Simulation summary

r2SCAN meta-GGA predicts that FeInO3 (R32, #155) has a rigidity modulus of 72 GPa and a modulus of elasticity of 192 GPa. r2SCAN meta-GGA gives MnCoGa2 (P4/mmm, #123) a rigidity modulus of 69 GPa and a modulus of elasticity of 172 GPa. r2SCAN meta-GGA gives MgTi(BO3)2 (R-3, #148) a rigidity modulus of 95 GPa and a modulus of elasticity of 238 GPa. r2SCAN meta-GGA predicts that Zr3O3N2 (Cmcm, #63) has a rigidity modulus of 74 GPa and a modulus of elasticity of 196 GPa. r2SCAN meta-GGA gives MnMoN (P4/nmm, #129) a rigidity modulus of 93 GPa and a modulus of elasticity of 242 GPa. r2SCAN+U gives BiW2O7 (P-1, #2) a rigidity modulus of 61 GPa and a modulus of elasticity of 147 GPa. r2SCAN meta-GGA gives Nb2Fe (P42/mnm) a rigidity modulus of 68 GPa and a modulus of elasticity of 179 GPa. r2SCAN meta-GGA predicts that CrB2 (P6_3/mmc, #194) has a rigidity modulus of 216 GPa and a modulus of elasticity of 500 GPa. In experiments on CrB2 (P6/mmm), the shear modulus is 175 GPa (single crystal, 300 K, rectangular parallelepiped resonance) and the Young's modulus is 540 GPa. r2SCAN meta-GGA gives Ba3RuO6 (P2_1/c, #14) a rigidity modulus of 19 GPa and a modulus of elasticity of 54 GPa. r2SCAN meta-GGA predicts that Li2Mn2GaTe5 (C2, #5) has a rigidity modulus of 6 GPa and a modulus of elasticity of 17 GPa. r2SCAN+U gives K2BaFe6O11 (P4bm, #100) a rigidity modulus of 30 GPa and a modulus of elasticity of 79 GPa. r2SCAN+U gives NiHf(BO3)2 (R-3, #148) a rigidity modulus of 88 GPa and a modulus of elasticity of 225 GPa. r2SCAN+rVV10 predicts that KYSn4S10 (C2/m, #12) has a rigidity modulus of 17 GPa and a modulus of elasticity of 44 GPa. r2SCAN meta-GGA gives GaVO2 (R-3m, #166) a rigidity modulus of 75 GPa and a modulus of elasticity of 186 GPa. r2SCAN meta-GGA predicts that Na3La9Gd4Ru4I20 (P1, #1) has a rigidity modulus of 10 GPa and a modulus of elasticity of 26 GPa. r2SCAN+rVV10 predicts that HfZr2Se4 (Pnnm, #58) has a rigidity modulus of 57 GPa and a modulus of elasticity of 142 GPa.